Computed values

Crystal	Space group	System	Method	Result	expt.
triclinic InGa3Se6	P1	gap: HSE06, wavelength: 1550, thickness: 500	an independent-particle absorption spectrum (r2SCAN, shifted to HSE06's gap)	computed absorption onset offset E_onset − Eg 0.15 eV; refractive index at a wavelength of 1550 nm 2.64; birefringence at 1550 nm 0.027	-
monoclinic Rb2H(OH)	Cm	gap: HSE06, wavelength: 589, thickness: 500	an independent-particle absorption spectrum (r2SCAN+rVV10, shifted to HSE06's gap)	computed absorption onset offset E_onset − Eg 0.02 eV; refractive index at a wavelength of 589 nm 1.65; birefringence at 589 nm 0.038	-
CdGeP2 chalcopyrite	-	gap: HSE06, wavelength: 589, thickness: 500	an independent-particle absorption spectrum (r2SCAN, shifted to HSE06's gap)	computed absorption onset offset E_onset − Eg 0.20 eV; refractive index at a wavelength of 589 nm 3.77; birefringence at 589 nm 0.031	refractive index 3.15 (chalcopyrite, at 10600 nm), size of the birefringence 0.0551 (at 850 nm, optically positive, prism)
trigonal Li2TiBr6	P-31m	gap: HSE06, wavelength: 589, thickness: 500	an independent-particle absorption spectrum (r2SCAN+rVV10, shifted to HSE06's gap)	computed absorption onset offset E_onset − Eg 0.03 eV; spread in the absorption edge across light polarizations 0.12 eV; optical absorption coefficient α at 589 nm 0.00 per μm; theoretical maximum solar cell efficiency for a film 500 nm thick 10.0 %; refractive index at a wavelength of 589 nm 2.40; birefringence at 589 nm 0.014	-
orthorhombic K2AuAs	Cmcm	gap: HSE06, wavelength: 589, thickness: 500	an independent-particle absorption spectrum (r2SCAN+rVV10, shifted to HSE06's gap)	computed absorption onset offset E_onset − Eg 0.51 eV; refractive index at a wavelength of 589 nm 3.44; birefringence at 589 nm 1.230	-
hexagonal Ba2AgPS	P63/mmc	gap: HSE06, wavelength: 589, thickness: 500	an independent-particle absorption spectrum (r2SCAN, shifted to HSE06's gap)	computed absorption onset offset E_onset − Eg 0.35 eV; spread in the absorption edge across light polarizations 0.73 eV; optical absorption coefficient α at 589 nm 7.74 per μm; theoretical maximum solar cell efficiency for a film 500 nm thick 22.3 %	-
In2TeSe2	I41md	gap: own, wavelength: 589, thickness: 500	DFT-PBEsol	computed absorption onset offset E_onset − Eg 0.07 eV; computed Kane parameter Ep for the transition across the lowest direct bandgap 4.60 eV; spread in the absorption edge across light polarizations 0.51 eV; optical absorption coefficient α at 589 nm 5.51 per μm; theoretical maximum solar cell efficiency for a film 500 nm thick 29.9 %; refractive index at a wavelength of 589 nm 3.28	-
scheelite-type KReO4	-	gap: HSE06, wavelength: 589, thickness: 500	an independent-particle absorption spectrum (r2SCAN, shifted to HSE06's gap)	computed absorption onset offset E_onset − Eg 0.16 eV; refractive index at a wavelength of 589 nm 1.87; birefringence at 589 nm 0.004	refractive index 1.643 (tetragonal, at 589 nm)